Calculated properties

[r2SCAN meta-GGA] NiCeSi2 (space group No. 63), biaxial ε_∥ = -2%, (001) plane: D(E) averaged from about 0.2 eV below to about 0.2 eV above E_F = 0.842 states/eV per atom
[DFT (PBEsol)] TaScB2 (space group No. 31), uniaxially strained by -0.75% along [010]: D(E) averaged from about 0.2 eV below to about 0.2 eV above E_F = 0.514 states/eV per atom, strain energy = 0.754 meV/atom, uniaxial stress σ (positive in tension) = -2.643 GPa
[AM05] SnHfSO (space group No. 156): D(E) averaged from about 0.2 eV below to about 0.2 eV above E_F = 0.692 states/eV per atom, mean magnitude of the group velocity on the Fermi surface = 3.473 10⁵ m/s
[DFT (PBE)] ReMoS3Se, 2D slab: D(E) averaged from about 0.2 eV below to about 0.2 eV above E_F = 0.554 states/eV per atom
[DFT-LDA] Ge3C2 (space group No. 44): D(E) averaged from about 0.2 eV below to about 0.2 eV above E_F = 0.146 states/eV per atom
[DFT (PBE)] Hf4TaC5 (space group I4/mmm): D(E) averaged from about 0.2 eV below to about 0.2 eV above E_F = 0.176 states/eV per atom
[MS2] Ag2AuAsS4 (space group No. 111) (remark: doubtful): D(E) averaged from about 0.2 eV below to about 0.2 eV above E_F = 0.198 states/eV per atom
[DFT (PBE)] NiMnP (space group No. 189), biaxial ε_∥ = +1.6%, (0001) plane: D(E) averaged from about 0.2 eV below to about 0.2 eV above E_F = 0.710 states/eV per atom, spin polarization near E_F = -58.85 %, maximum atom-resolved spin moment = 2.360 μB, strain energy = 5.379 meV/atom, average in-plane stress (σ_xx + σ_yy)/2 (tensile > 0) = 4.224 GPa
[rev-vdW-DF2] NiPt3Se4 (space group No. 160), in the unit cell of Pt3NiTe4: D(E) averaged from about 0.2 eV below to about 0.2 eV above E_F = 0.624 states/eV per atom
[r2SCAN meta-GGA] WMoSi4 (space group C2/m): D(E) averaged from about 0.2 eV below to about 0.2 eV above E_F = 0.070 states/eV per atom
[DFT (PBEsol)] Nb2TaN3 (space group No. 71): D(E) averaged from about 0.2 eV below to about 0.2 eV above E_F = 0.463 states/eV per atom
[DFT (PBEsol)] ZrTaCN (space group No. 156), uniaxially strained by +1.2% along [1-100]: D(E) averaged from about 0.2 eV below to about 0.2 eV above E_F = 0.721 states/eV per atom, mean magnitude of the group velocity on the Fermi surface = 2.962 10⁵ m/s, strain energy = 1.977 meV/atom, uniaxial stress σ (positive in tension) = 4.875 GPa
[DFT (PBE)] Co4Pd3Ni (space group Amm2), -3% biaxial strain in the (001) plane: D(E) averaged from about 0.2 eV below to about 0.2 eV above E_F = 0.942 states/eV per atom, spin polarization near E_F = -69.45 %, maximum atom-resolved spin moment = 1.840 μB
[DFT (PBE)] PbInLi2 (space group No. 225), biaxial ε_∥ = +3%, (001) plane (remark: doubtful: the k-mesh, or the interpolation on it, may be too coarse): D(E) averaged from about 0.2 eV below to about 0.2 eV above E_F = 0.387 states/eV per atom, mean magnitude of the group velocity on the Fermi surface = 10.13 10⁵ m/s
[DFT (PBEsol)] Mn2ScSb2 (space group No. 164), biaxial ε_∥ = +1.2%, (0001) plane: D(E) averaged from about 0.2 eV below to about 0.2 eV above E_F = 0.776 states/eV per atom, maximum atom-resolved spin moment = 3.285 μB, strain energy = 1.829 meV/atom, average in-plane stress (σ_xx + σ_yy)/2 (tensile > 0) = 1.326 GPa
[DFT (PBE)] WTi (space group No. 65), sheared by +3.6% between the [010] and [100] axes: D(E) averaged from about 0.2 eV below to about 0.2 eV above E_F = 1.407 states/eV per atom, mean magnitude of the group velocity on the Fermi surface = 3.961 10⁵ m/s, strain energy = 5.140 meV/atom, shear stress component = 2.776 GPa
[DFT (PBE)] Co4YCeSi4 (space group No. 12), biaxial ε_∥ = -2%, (001) plane (remark: doubtful): D(E) averaged from about 0.2 eV below to about 0.2 eV above E_F = 0.890 states/eV per atom
[DFT-LDA] In2S2Se (space group No. 164): D(E) averaged from about 0.2 eV below to about 0.2 eV above E_F = 0.457 states/eV per atom
[LAK] WSnTe4 (space group P3m1): D(E) averaged from about 0.2 eV below to about 0.2 eV above E_F = 0.529 states/eV per atom
[DFT (PBEsol)] FeTiLa2O6 (space group No. 123): D(E) averaged from about 0.2 eV below to about 0.2 eV above E_F = 0.400 states/eV per atom, spin polarization near E_F = -59.64 %, maximum atom-resolved spin moment = 1.498 μB
[DFT (PBE)] HgSbS2 (space group No. 166): D(E) averaged from about 0.2 eV below to about 0.2 eV above E_F = 0.506 states/eV per atom, mean magnitude of the group velocity on the Fermi surface = 6.155 10⁵ m/s
[DFT (PBE)] CrN (space group No. 225), in the unit cell of NbN (remark: doubtful): D(E) averaged from about 0.2 eV below to about 0.2 eV above E_F = 0.655 states/eV per atom
[DFT (PBE)] WC-type NbN (space group No. 187): D(E) averaged from about 0.2 eV below to about 0.2 eV above E_F = 0.114 states/eV per atom, direction-averaged ω_p = 1.528 eV, ab-plane unscreened plasma frequency = 1.616 eV, intraband plasma frequency ω_p (E ∥ c) = 1.332 eV, ρ_0λ averaged over transport directions = 63.77 10⁻¹⁶ Ω m², product of resistivity and electron mean free path in the ab plane = 57.52 10⁻¹⁶ Ω m² [measured: NbN (Fm-3m): plasma energy 10.6 eV (film, ellipsometry), plasma energy 7.17 eV (film, 295 K, Drude-Lorentz fit to published optical spectra), plasma energy 9.15 eV (film, Drude-Lorentz fit to a published dielectric function)]
[DFT (PBEsol)] AgZrTeSe (space group No. 160), at 8 gigapascals: D(E) averaged from about 0.2 eV below to about 0.2 eV above E_F = 0.568 states/eV per atom, mean magnitude of the group velocity on the Fermi surface = 4.481 10⁵ m/s